Calculated properties

Formula, Symmetry, System, Theory, Remark, Result, measured
SO2, Aea2, +1% uniaxial strain along [010], B1WC, -, calculated energy band gap 4.4 eV, -
MnIn2, "P4/mmm, no. 123", -, optPBE-vdW, -, magnetic moment 0.7 μ_B/atom, -
UCu2P2O10, "C2/m, no. 12", -, PBEsol+SOC, -, calculated energy band gap 0.5 eV, -
CdO, "R3m, no. 160", -, GGA-PBEsol, -, optical reflectance for 589 nm light 15.05 %; index of refraction at 589 nm 2.031; extinction coefficient κ (λ = 589 nm) 0.614; index of refraction at 193 nm 1.699; extinction coefficient κ (λ = 193 nm) 0.620, "CdO (NaCl type, Fm-3m): refractive index 2.49 (average over various wavelengths)"
Rb2SnPbAsBi, "P3m1, no. 156", P3m1 order with 50% unlike pairs, PET-OMat-S (machine-learned potential), -, configurational energy relative to the ordered P3m1 structure containing 0% unlike pairs 3.594 meV per atom, -
SnSe, I4/m, at 3 GPa, HSE, -, volume 30 Å3/atom, SnSe (Fm-3m) at ambient pressure: volume 27.27 Å³/atom (diffraction)
CS2, "P42/mnm, no. 136", -, rev-vdW-DF2, doubtful, effective mass of electrons 1.20 m0, -
Ti2Ni7, "C2/m, no. 12", -, GGA-PBEsol, -, optical reflectance for 589 nm light 63.80 %; index of refraction at 589 nm 3.476; extinction coefficient κ (λ = 589 nm) 4.287; index of refraction at 193 nm 0.789; extinction coefficient κ (λ = 193 nm) 1.914, -